DFT results

With r2SCAN+rVV10, we obtain for Ag2Be2SnS5 in P1 a formation energy of -0.65 eV/atom.
Calculations on In2Se3 (indium(III) selenide) in R3m with r2SCANh yield a formation energy of -0.72 eV/atom. Measurements on it find a formation enthalpy of -275.8 kJ/mol (recommended value from an assessment of experiments).
With r2SCAN, we obtain for CrAu7Bi in C2/m a formation energy of -0.03 eV/atom.
Calculations on ScZr2Nb2Mn4Fe4Al2 in I-4 with r2SCAN yield a formation energy of -0.17 eV/atom.
With r2SCAN, we obtain for LaHfCoSi in P4/nmm a formation energy of -0.31 eV/atom.
With r2SCAN+rVV10, we obtain for In5BiSe in Pm a formation energy of -0.15 eV/atom.
Calculations on Mg6Ni3Fe2O12 in C2/m with r2SCAN+U yield a formation energy of -2.26 eV/atom.
Calculations on NiTi2NbN5 in C2/m with r2SCAN yield a formation energy of -1.12 eV/atom.
With r2SCAN+U, we obtain for GaVF3 in Imma a formation energy of -2.39 eV/atom.
Calculations on Zr2AuIn2 in P4/m with r2SCAN yield a formation energy of -0.42 eV/atom.
With r2SCAN+rVV10, we obtain for BiZn2Mn2GaTe4 in R3m a formation energy of -0.41 eV/atom.
Calculations on WBe2 in P6/mmm with r2SCAN yield a formation energy of -0.12 eV/atom.